Calculated properties

## tetragonal SmMn2Si2 (I4/mmm)
MACE-MPA-0 (machine-learned potential) results
wavenumber of the lowest-lying optical phonon at the Brillouin zone centre (negative if imaginary): 142.2 cm-1

## monoclinic ScAlB2N4 (Pm)
PET-OMat-S (machine-learned potential) results
wavenumber of the lowest-lying optical phonon at the Brillouin zone centre (negative if imaginary): 81.75 cm-1

## zirconium(IV) sulfide, sheet, biaxial strain ε∥ = -1.5%
PET-OMat-S+D3(BJ) (machine-learned potential) results
wavenumber of the lowest-lying optical phonon at the Brillouin zone centre (negative if imaginary): 159.5 cm-1

## antiperovskite Ca3SnO, (001) plane strained biaxially by +1.5%
MACE-MPA-0+D3(BJ) (machine-learned potential) results
wavenumber of the lowest-lying optical phonon at the Brillouin zone centre (negative if imaginary): 113.2 cm-1

## rutile MoO2 (P42/mnm)
DFT-r2SCAN results
wavenumber of the lowest-lying optical phonon at the Brillouin zone centre (negative if imaginary): 160.4 cm-1

## monoclinic GeSi3 (P21/m), under 3 GPa pressure
GFN1-xTB (tight binding) results
wavenumber of the lowest-lying optical phonon at the Brillouin zone centre (negative if imaginary): 33.27 cm-1

## GaAl3As3Sb (Pmm2)
DFT-PBEsol results
wavenumber of the lowest-lying optical phonon at the Brillouin zone centre (negative if imaginary): 58.14 cm-1

## C, sheet
PET-OMAD-S (machine-learned potential) results
wavenumber of the lowest-lying optical phonon at the Brillouin zone centre (negative if imaginary): 874.6 cm-1

## SrAu2 (P6/mmm)
DFT-PBE results
wavenumber of the lowest-lying optical phonon at the Brillouin zone centre (negative if imaginary): 48.09 cm-1

## CuCoAl2 (Fm-3m)
DFT-PBE results
wavenumber of the lowest-lying optical phonon at the Brillouin zone centre (negative if imaginary): 151.9 cm-1

## Mg2CdZnO4 (P3m1), +2.25% shear strain between [1-100] and [0001]
DFT-PBEsol results
wavenumber of the lowest-lying optical phonon at the Brillouin zone centre (negative if imaginary): 54.78 cm-1

## SrPtSb (P-6m2), on the lattice of BaPtSb
DFT-PBE results
wavenumber of the lowest-lying optical phonon at the Brillouin zone centre (negative if imaginary): 51.29 cm-1

## trigonal titanium(IV) sulfide (P-3m1), at the lattice parameters of TiSe2
rev-vdW-DF2 results
wavenumber of the lowest-lying optical phonon at the Brillouin zone centre (negative if imaginary): 67.80 cm-1

## trigonal platinum(IV) sulfide (P-3m1), +1.6% axial strain along [1-100] at fixed cross-section
PET-MAD-S 1.6+D3(BJ) (machine-learned potential) results
remark: doubtful: it relaxed to a cell whose proportions differ from the given one's by over 8%
wavenumber of the lowest-lying optical phonon at the Brillouin zone centre (negative if imaginary): 298.3 cm-1

## tetragonal Sr2TiNbO6 (P4/mmm)
MACE-MPA-0 (machine-learned potential) results
wavenumber of the lowest-lying optical phonon at the Brillouin zone centre (negative if imaginary): -71.26 cm-1

## trigonal HgMg2SeTe2 (P3m1)
PET-OMAD-S+D3(BJ) (machine-learned potential) results
wavenumber of the lowest-lying optical phonon at the Brillouin zone centre (negative if imaginary): 18.47 cm-1

## tetragonal Mg2Bi (I4/mmm)
DFT (LDA) results
wavenumber of the lowest-lying optical phonon at the Brillouin zone centre (negative if imaginary): 59.32 cm-1

## cuprite copper(I) oxide, applied [001]–[110] shear of +2.25%
PET-OMat-S (machine-learned potential) results
wavenumber of the lowest-lying optical phonon at the Brillouin zone centre (negative if imaginary): 36.82 cm-1

## hcp rhodium metal (P63/mmc), under 6 GPa pressure
PET-OMat-S (machine-learned potential) results
wavenumber of the lowest-lying optical phonon at the Brillouin zone centre (negative if imaginary): 140.8 cm-1

## orthorhombic Ba2SrTi3O9 (Amm2)
MACE-MPA-0 (machine-learned potential) results
wavenumber of the lowest-lying optical phonon at the Brillouin zone centre (negative if imaginary): -95.58 cm-1

## orthorhombic W2Ta3 (Fmmm)
PET-OMAD-S (machine-learned potential) results
wavenumber of the lowest-lying optical phonon at the Brillouin zone centre (negative if imaginary): 50.00 cm-1

## orthorhombic HfWO5 (Pmn21)
PET-OMat-S (machine-learned potential) results
wavenumber of the lowest-lying optical phonon at the Brillouin zone centre (negative if imaginary): -58.84 cm-1

## tetragonal germanium diselenide (I-42d), +4.5% axial strain along [001] at fixed cross-section
DFT-PBE results
wavenumber of the lowest-lying optical phonon at the Brillouin zone centre (negative if imaginary): 44.00 cm-1

## orthorhombic Sn2GeSiS8 (Cmm2)
MACE-MPA-0 (machine-learned potential) results
wavenumber of the lowest-lying optical phonon at the Brillouin zone centre (negative if imaginary): -227.2 cm-1

## cubic titanium orthosilicate (F-43m)
DFT-PBEsol results
wavenumber of the lowest-lying optical phonon at the Brillouin zone centre (negative if imaginary): 18.86 cm-1
⟨ε∞⟩: 2.597
long-wavelength index of refraction (isotropic average): 1.612
signed birefringence (nε − nω): 0.000

## Na3As-type rubidium antimonide, -4.5% axial strain along [1-100] at fixed cross-section
MACE-MPA-0 (machine-learned potential) results
wavenumber of the lowest-lying optical phonon at the Brillouin zone centre (negative if imaginary): 26.89 cm-1

## InGa2N3 (I-4m2)
DFT-r2SCAN results
wavenumber of the lowest-lying optical phonon at the Brillouin zone centre (negative if imaginary): 126.6 cm-1

## trigonal InGa3SeS3 (P3m1)
PBE+D3(BJ) results
wavenumber of the lowest-lying optical phonon at the Brillouin zone centre (negative if imaginary): 18.90 cm-1

## tetragonal Fe2Pt3Co3 (P4mm)
EAM (force field) results
wavenumber of the lowest-lying optical phonon at the Brillouin zone centre (negative if imaginary): 94.37 cm-1

## trigonal Co2RuSi6 (P-3m1)
SevenNet-0 (machine-learned potential) results
wavenumber of the lowest-lying optical phonon at the Brillouin zone centre (negative if imaginary): 73.42 cm-1

## sphalerite (zinc sulphide), ε_[110] = -0.5%, uniaxial
DFT-PBE results
wavenumber of the lowest-lying optical phonon at the Brillouin zone centre (negative if imaginary): 261.3 cm-1
⟨ε∞⟩: 5.921
long-wavelength index of refraction (isotropic average): 2.433
experiment: unstrained ZnS (F-43m): refractive index 2.34 (at 671 nm); unstrained ZnS (zinc blende, F-43m): electronic permittivity 5.1

## cubic cesium lead trifluoride (Pm-3m), at the lattice parameters of CsCaF3
DFT-PBEsol results
wavenumber of the lowest-lying optical phonon at the Brillouin zone centre (negative if imaginary): -157.8 cm-1